First-principles data

BaIrPtGe2 [I-4m2, tetragonal] was studied in DFT (r2SCAN), where its shear modulus equals 43.0 GPa, its Young's modulus equals 109 GPa, its Poisson ratio equals 0.27, its density equals 10.1 g/cm³, its hydrostatic bulk modulus equals 72.8 GPa and its universal anisotropy index equals 0.88.

GeNb3S6 [P6_322, hexagonal] was studied in DFT (r2SCAN), where its shear modulus equals 49.9 GPa, its Young's modulus equals 120 GPa, its Poisson ratio equals 0.20, its density equals 4.55 g/cm³, its hydrostatic bulk modulus equals 64.1 GPa and its universal anisotropy index equals 0.63. Measurements on GeNb3S6 (2H-NbS2 superstructure, hexagonal) find a density of 4.64 g/cm³ (calculated from lattice parameters, X-ray).

Within DFT (r2SCAN), scheelite-type YAsO4 [I41/a] is found to have a shear modulus of 76.7 GPa, a Young's modulus of 198 GPa, a Poisson ratio of 0.29, a density of 5.41 g/cm³, a hydrostatic bulk modulus of 158 GPa and a universal anisotropy index of 0.29. Experimentally, it has a bulk modulus of 149 GPa (powder, 295 K, synchrotron XRD in a diamond-anvil cell). Experimentally, YAsO4 (chernovite, I41/amd) has a density of 4.866 g/cm³ (single crystal, calculated from X-ray cell).

Within DFT (r2SCAN), LiNdGeO4 [Pbcn, orthorhombic] is found to have a shear modulus of 69.1 GPa, a Young's modulus of 178 GPa, a Poisson ratio of 0.28, a density of 5.80 g/cm³, a hydrostatic bulk modulus of 136 GPa and a universal anisotropy index of 0.10.

Within r2SCAN+U, BiMoF6 [R-3] is found to have a shear modulus of 13.2 GPa, a Young's modulus of 30.9 GPa, a Poisson ratio of 0.17, a density of 5.36 g/cm³, a hydrostatic bulk modulus of 12.0 GPa and a universal anisotropy index of 7.2.

Within r2SCAN+rVV10, Ca2RhIn [Cm, monoclinic] is found to have a shear modulus of 11.4 GPa, a Young's modulus of 29.9 GPa, a Poisson ratio of 0.32, a density of 4.70 g/cm³, a hydrostatic bulk modulus of 9.4 GPa and a universal anisotropy index of 13.

Within DFT (r2SCAN), Ti5NiIr4 [P4/mmm, tetragonal] is found to have a shear modulus of 78.9 GPa, a Young's modulus of 212 GPa, a Poisson ratio of 0.35, a density of 12.2 g/cm³, a hydrostatic bulk modulus of 229 GPa and a universal anisotropy index of 0.17.

Within DFT (r2SCAN), Zr2AsTe [P6_3/mmc, hexagonal] is found to have a shear modulus of 52.6 GPa, a Young's modulus of 135 GPa, a Poisson ratio of 0.28, a density of 7.03 g/cm³, a hydrostatic bulk modulus of 101 GPa and a universal anisotropy index of 0.68.